DFT results

When BaAgN2 (space group P4/mmm) is calculated with OFR2, the volume is 17.0 Å³ per atom. When ZrTi3S8 (space group R-3m) is calculated with WC, the volume is 19.7 Å³ per atom. When silica (SiO2) (space group P1) is calculated with DFT (PBEsol), the volume is 17.3 Å³ per atom. Measurements on it find a volume of 14.74 Å³/atom (diffraction). When MgBe2F6 (space group P-31m) is calculated with DFT (PBEsol), the volume is 8.5 Å³ per atom. When titanium disulfide (TiS2) (space group Pbcn) is calculated with DFT (PBEsol), the volume is 18.2 Å³ per atom. Measurements on TiS2 (C2/m) find a volume of 39.12 Å³/atom (diffraction). When Ag2NiSn (space group P4/mmm) is calculated with BLYP, the volume is 18.3 Å³ per atom. We ran DFT (r2SCAN) on SrScInO4 (space group Cmc21) and found that its volume is 13.0 Å³ per atom. When IrAsTe (space group Pmn21) is calculated with DFT (PBEsol), the volume is 20.3 Å³ per atom.